Computed values

Task: estimate the DFT (PBE) result for a 2D sheet of ordered W0.5Mo0.5Te2 (uniaxial strain εxx = +6%, x ∥ shortest lattice vector).
Answer: hole effective mass mh* harmonically averaged over directions 0.495 m_0 and uniaxial membrane stress (negative in compression) 3.678 N/m

Task: estimate the DFT (PBE) result for InAl2P3 [P3m1].
Answer: average volume per atom 23 Å^3/atom

Q: What does DFT (PBE) give for CaMg4Sc [P-6m2]?
A: The ΔHf is 0.0 eV atom⁻¹.

Q: What does DFT (PBEsol) give for ordered Mg0.25Cd0.75O [P3m1]?
A: The ΔHf is -1.4 eV atom⁻¹.

Q: What does HSE06@PBE give for ordered W0.75Mo0.25SSe [Pmm2] (+2% (010) biaxial strain, out-of-plane dimension fixed)?
A: The theoretical E_gap is 1.0 eV.

Q: What does DFT (LDA) give for rutile GeO2 (at 8 GPa)?
A: The static dielectric constant ε0 is 12.
Experimentally, GeO2 (P42/mnm) at ambient pressure has a static permittivity of 14.5 (single crystal, in the basal plane, infrared reflectance).

Task: estimate the MS2 result for W2MoS5Se [Cm].
Answer: hole effective mass mh* harmonically averaged over directions 0.680 m_0

Q: What does DFT (PBE) give for LaYAl2O6 [Fm-3m]?
A: The electron effective mass is 0.50 m_0.

Q: What does DFT (PBE) give for La3NbO7 [Cmcm] (+2% biaxial strain in the (001) plane)?
A: The average volume per atom is 16 Å^3/atom.
Experimentally, unstrained La3NbO7 (Cmcm) has a volume of 15.01 Å³/atom (diffraction).

Task: estimate the rigid-ion Morse (force field) result for Ba2SnZrO6 [P4/mmm].
Answer: VRH shear modulus G 99.09 GPa, Young's modulus (Voigt–Reuss–Hill average) 248.2 GPa, c11 324.9 GPa, c12 88.78 GPa, c13 90.35 GPa and c33 315.0 GPa

Q: What does PBEsol+D3(BJ) give for beta-Sn3N4 (remark: doubtful: it includes the strain energy of another functional's geometry)?
A: The E − E(I-43d) is 22.29 meV atom⁻¹.

Task: estimate the DFT (PBEsol) result for PbSi3C3Sn [P3m1].
Answer: mass per unit volume 5.867 g/cm^3, ⟨dNN⟩ 2.032 Å, lattice constant a 3.209 Å, unit cell dimension c 14.16 Å and average nearest-neighbor distance at the 4-coordinate Pb site 3.106 Å

Q: What does DFT (PBE) give for Mn3Co3AsSbP [P-6] (at 2.5 GPa)?
A: The D(EF) is 0.545 states/eV per atom, the DOS spin polarization near EF is -61.05 % and the highest spin moment of any atom is 2.864 μ_B.

Q: What does r²SCAN+SOC give for Ta2MoCd [Fm-3m]?
A: The average volume per atom is 18 Å^3/atom.

Task: estimate the DFT (PBE) result for MgEu [Pm-3m] (-1% uniaxial deformation along [001]).
Answer: average Fermi velocity 2.287 10⁵ m/s, highest spin moment of any atom 6.606 μ_B, strain energy 0.301 meV atom⁻¹ and uniaxial stress σ (positive in tension) -0.203 GPa

Q: What does DFT (PBE) give for Sc5InN6 [Cmmm] (remark: doubtful)?
A: The hole effective mass mh* harmonically averaged over directions is 0.501 m_0.